Computed values

| Crystal | Symmetry | Case | Method | Remark | Volume per atom [Å³ per atom] | experimental value |
|---|---|---|---|---|---|---|
| AlTiBi2O6 | P4/mmm, tetragonal | - | MACE-MPA-0 (machine-learned potential) | - | 12 | - |
| InBNP | P3m1, trigonal | - | DFT-LDA | - | 16 | - |
| GeSi2N4 | Cc, monoclinic | -0.5% biaxial strain in the (010) plane | GFN1-xTB (tight binding) | - | 11 | - |
| NiCo5Fe6 | Cmmm, orthorhombic | +2% biaxial strain in the (100) plane | DFT (PBE) | - | 12 | - |
| beta-gallium oxide | - | - | revPBE | - | 11 | volume = 10.44 Å³/atom (273 K, diffraction) |
| monoclinic lanthanum tantalate | P2_1/c, monoclinic | -1.5% uniaxial strain along [100] | PET-OMat-S (machine-learned potential) | - | 14 | unstrained LaTaO4 (P21/c): volume = 13.59 Å³/atom (diffraction) |
| AlH3 | Pnnm | -1% uniaxial strain along [100] | RPBE | - | 10 | unstrained AlH3 (Pnnm): volume = 9.52 Å³/atom (293 K, diffraction) |
| Mn3AlAuO8 | Cm, monoclinic | - | SevenNet-0 (machine-learned potential) | doubtful: it relaxed to a cell whose proportions differ from the given one's by over 8% | 12 | - |
| beta-MoGe2 | I4/mmm | -1% biaxial strain in the (001) plane | PET-OMat-S (machine-learned potential) | - | 15 | unstrained MoGe2 (Pnma): volume = 15.65 Å³/atom (diffraction) |
| zincblende cadmium telluride | F-43m, cubic | +2.4% uniaxial strain along [001] | DFT (PBEsol) | - | 34 | unstrained CdTe (F-43m): volume = 34.01 Å³/atom (diffraction) |
| zirconium disulfide | P2_1/c, monoclinic | - | GFN1-xTB (tight binding) | - | 21 | - |
| Ir2W3Ti3 | Pmm2, orthorhombic | - | r2SCAN meta-GGA | - | 15 | - |
| PtSn2ZrSe8 | C2/m, monoclinic | - | r2SCAN meta-GGA | - | 26 | - |
| MoW3O12 | Pmmm, orthorhombic | - | CHGNet 0.3.0 (machine-learned potential) | - | 14 | - |
| Cd6S3Se2Te | P3m1, trigonal | - | Stillinger-Weber (force field) | - | 27 | - |
| YSc3InN5 | Cm | +1.2% uniaxial strain along [010] | DFT-LDA | - | 12 | - |
| SnGeSi2O8 | Pmmm, orthorhombic | +1.5% uniaxial strain along [010] | DFT (PBEsol) | - | 9 | - |
| Pb3Se2Te | C2/m, monoclinic | - | PET-OMat-S (machine-learned potential) | - | 32 | - |
| Ge3C | P3m1, trigonal | - | GFN1-xTB (tight binding) | - | 19 | - |
| Ge9Si7 | Pm | +2.4% biaxial strain in the (100) plane | DFT (PBEsol) | - | 22 | - |
| ZrSi3C2Ge2 | Cm, monoclinic | - | MACE-MPA-0 (machine-learned potential) | - | 15 | - |
| Hf2ZrTiN4 | Cm | +0.8% biaxial strain in the (001) plane | PET-OMat-S (machine-learned potential) | - | 11 | - |
| Ga6PN5 | P31m, trigonal | - | r2SCAN meta-GGA | - | 13 | - |
| Sb2Si3O9 | P6_3/m, hexagonal | - | PBE+D3 | - | 14 | - |
| In2RbCsBrCl5 | Imm2, orthorhombic | - | PBE+D3 | - | 34 | - |
| Al4Te2SeS | P3m1 | - | DFT-LDA | - | 26 | - |
| BiYNa | I4/mmm, tetragonal | - | revPBE | - | 31 | - |
| MoZrN2 | P-6m2, hexagonal | - | r2SCAN meta-GGA | - | 11 | - |
| In3PAs2 | Imm2 | - | GFN1-xTB (tight binding) | - | 28 | - |
| AlGa2Sb3 | P3m1, trigonal | - | RPBE | - | 31 | - |
| NbTiCSi | R3m, rhombohedral | at 5 GPa | DFT (PBE) | - | 13 | - |
| RhCo | P-6m2, hexagonal | - | DFT (PBE) | - | 13 | - |